Compound, Space group, Case, Theory, Remark, Result, measured
Ag3AsSe4, I-42m, -, r2SCAN, -, unit cell dimension a 6.009 Å; cell length c 11.57 Å, -
alpha-titanium(III) oxide(10-11), -, film 8.3 angstroms in thickness, PBE, -, surface energy σ 1.61 J m-2, -
Al2GaAs3(11-20), P3m1, film 4.0 angstroms in thickness, PBE0@PBE, -, VBM depth below vacuum 6.30 eV, -
CaAl2Si2, P-3m1, -, r2SCAN, -, DOS within ~0.4 eV of E_F 0.103 states/eV per atom, -
WSiGe, Pmmn, -, revPBE, -, DOS within ~0.4 eV of E_F 0.212 states/eV per atom, -
HgCsBr3, P63/mmc, -, r2SCAN0, -, calculated band gap 3.75 eV, "HgCsBr3 (trigonal noncentrosymmetric, P32): band gap 3.0 eV (powder, UV-vis diffuse reflectance)"
Nb3Ta(110), Fm-3m, film 7.0 angstroms in thickness, PBEsol, -, DOS within ~0.2 eV of E_F 1.403 states/eV per atom, -
Si3C, R-3m, "neutral silicon-site vacancy (V(Si)) (next to 1 C), Si-rich limit, 32-atom supercell", MACE-MPA-0 (machine-learned potential), -, formation enthalpy -0.25 eV, -
tetragonal copper cadmium germanium selenide(100), -, film 11.5 angstroms in thickness, r2SCAN, doubtful: it includes the strain energy of another functional's geometry, surface energy σ 0.71 J m-2, -
TiWAs2, Imm2, under +1% of biaxial strain in the (010) plane ({100} on the underlying tetragonal axes), vdW-DF2, -, calculated ε(lowest unoccupied) − ε(highest occupied) 0.000 eV, -
Ca3Rh4Sn13, Pm-3n, "Pb substituting for Sn (12-fold site), 1 in 26", LDA, -, DOS within ~0.4 eV of E_F 0.393 states/eV per atom, -
KO3Cl, -, "thin film exposing the (010) face, ~8 Å thick", PBEsol, -, electron affinity (EA) 1.60 eV, -
BiCs3SbBr9, P3m1, -, PBEsol, -, electron band mass 0.36 mₑ, -
MoSSe, Pnma, "neutral molybdenum-site vacancy (V(Mo)), supercell of 24 atoms", r2SCAN+D3(BJ), -, average outward displacement of the defect's nearest neighbors 0.038 Å; largest displacement of a host atom 0.535 Å, -
yttrium antimonide, F-43m, "lanthanum at the yttrium position (La(Y)), 1/16 substitution", r2SCAN, -, calculated maximum gap around the Fermi energy 1.679 eV; calculated ε(lowest unoccupied) − ε(highest occupied) 1.679 eV, -
Ga3SeS2, C2/m, "isolated sheet, number of layers: 1", PBEsol+D3, -, VBM depth below vacuum 6.06 eV, -
Pb4C3Ge, P-4m2, "boron at the carbon position (B(C)) (site 1 of 2), 16.7% B-doped", r2SCAN, -, unit cell dimension a 3.879 Å; cell length c 11.58 Å; mean distance between the dopant and its 4 nearest neighbours 2.345 Å; change in average atomic volume -0.164 %, -
alpha-cristobalite-like carbon dioxide, P41212, "antimony at the carbon position (Sb(C)), 12.5% Sb-doped", r2SCAN, -, total spin magnetic moment of the cell 1 μ_B; highest spin moment of any atom 0.257 μ_B, -
PdBi, P63/mmc, -, PBE, -, volume 23.3 Å³ per atom, volume 22.04 Å³/atom (diffraction)
In4AlP3As2, R3m, "(11-20) surface, 4.2 Å film", PET-OMat-S (machine-learned potential), -, surface energy σ 0.43 J m-2, -
PbHCl, P63/mmc, "(11-20) surface, 3.9 Å film", PBEsol, -, VBM depth below vacuum 4.89 eV, -
Zn2SSe, P63mc, "phosphorus at the sulfur position (P(S)), 12.5% P-doped", PBEsol, -, unit cell dimension a 3.876 Å; cell length c 12.79 Å; mean distance between the dopant and its 4 nearest neighbours 2.296 Å; change in average atomic volume 0.008 %, -
Al2SrSi2, P-3m1, "germanium at the aluminum position (Ge(Al)), 1/12 substitution", PET-MAD-S 1.6 (machine-learned potential), -, substitution energy E_sub 0.87 eV, -
Co2CaAs2, I4/mmm, "copper at the cobalt position (Cu(Co)), 25% Cu-doped", PBEsol, -, DOS within ~0.4 eV of E_F 0.620 states/eV per atom; spin polarization P close to the Fermi level -10.05 %; total spin magnetic moment of the cell 2.103 μ_B; highest spin moment of any atom 0.747 μ_B, -
β-tin nitride, -, -, r2SCAN, -, heat of formation 0.21 eV per atom, -
ZrWS2Te2, P-6m2, "antimony at the tellurium position (Sb(Te)), 1/8 substitution", r2SCAN+rVV10, doubtful: it includes the strain energy of another functional's geometry, substitution energy E_sub 1.31 eV, -
ZnAg4MgLi2, R-3m, -, r2SCAN, -, DOS within ~0.2 eV of E_F 0.289 states/eV per atom, -
SnGeO4(010), P21/c, film 9.3 angstroms in thickness, SCAN, -, VBM depth below vacuum 8.55 eV, -
Hf3S5Te, -, "neutral Hf vacancy (6-fold site) in a sheet, 27-atom cell, from the pure elements", r2SCAN+rVV10, doubtful: it includes the strain energy of another functional's geometry, formation enthalpy 6.95 eV, -
C40 TaSi2, P6422, "(0001) surface, 11.0 Å film", r2SCAN, -, workfunction 4.20 eV, TaSi2 (P6222): work function 4.71 eV (298 K)
Bi4SSeTe4, C2/m, -, PBE+D3(BJ), -, volume 31.2 Å³ per atom, -
rhombohedral boron nitride, -, "isolated sheet, 3 layers thick", rev-vdW-DF2, -, hole effective mass m_h* harmonically averaged over directions 1.078 mₑ, -